DFT results

Task: estimate the MACE-MPA-0 (machine-learned potential) result for Rb2AsI5 in I4mm.
Answer: atomic volume 49.1 Å³ per atom

Q: What does DFT (PBEsol) give for La2PTe in R-3m?
A: The density of states within about 0.2 eV of the Fermi energy is 0.435 states/eV per atom, the average electron speed at the Fermi level is 5.199 10⁵ m/s, the Voigt–Reuss–Hill shear modulus is 37.66 GPa, the Young's modulus (Voigt–Reuss–Hill average) is 95.66 GPa, the elastic modulus C11 is 116.7 GPa and the elastic modulus C12 is 35.43 GPa.

Q: What does SCAN give for Ni2ScSi in P6_3/mmc?
A: The atomic volume is 13.5 Å³ per atom.

Task: estimate the PBEsol+D3 result for AlPS2Se2 in P1.
Answer: hole effective mass (harmonic mean over directions) 0.901 m0

Task: estimate the HSE06 hybrid DFT result for InCu4Ca in F-43m.
Answer: calculated energy gap 0.00 eV

Q: What does GAM give for PtSi in C2/m?
A: The atomic volume is 16.3 Å³ per atom.
When PtSi (Pnma) is measured, the volume is 14.95 Å³/atom (diffraction).

Task: estimate the MACE-MPA-0 (machine-learned potential) result for SnRbAs in R3m.
Answer: atomic volume 33.7 Å³ per atom

Q: What does DFT (PBEsol) give for BaRuGa3 in I4mm?
A: The minimum optical phonon frequency ω_min at the Γ point (imaginary modes negative) is 74.58 1/cm.

Task: estimate the HLE16 result for Ge2O3 in R-3.
Answer: hole effective mass (harmonic mean over directions) 0.919 m0

Q: What does DFT (PBEsol) give for ordered Sr0.5Ca1.5SnO4 in Pm?
A: The K0 is 123 GPa.

Task: estimate the PBEsol+SOC result for ordered LaIn0.5Ga1.5Al2 in Amm2.
Answer: density of states within about 0.2 eV of the Fermi energy 0.520 states/eV per atom

Task: estimate the mBEEF result for In3Al4As7 in R3m (remark: doubtful: it includes the strain energy of another functional's geometry).
Answer: formation energy from the elements -0.49 eV per atom

Q: What does HSE06 hybrid DFT give for L12 Al3Mg?
A: The atomic volume is 17.6 Å³ per atom.

Task: estimate the r2SCAN meta-GGA result for ordered PbHg0.5Zn0.5Te2 in Pmm2.
Answer: atomic volume 39.1 Å³ per atom

Task: estimate the HSE06 hybrid DFT result for ordered NaGaS0.5Se1.5 in C2 (remark: without LO-TO splitting).
Answer: highest optical phonon frequency at Γ 354 1/cm

Q: What does EAM (force field) give for Cu2AgPt in P4mm (remark: doubtful: it relaxed to a cell whose proportions differ from the given one's by over 8%)?
A: The elastic modulus C44 is 62.14 GPa, the Poisson's ratio from the Hill-averaged bulk and shear moduli is 0.355, the polycrystalline longitudinal sound velocity is 3.825 km/s, the shear sound speed (polycrystalline) is 1.811 km/s and the Debye temperature from elastic constants is 253.3 K.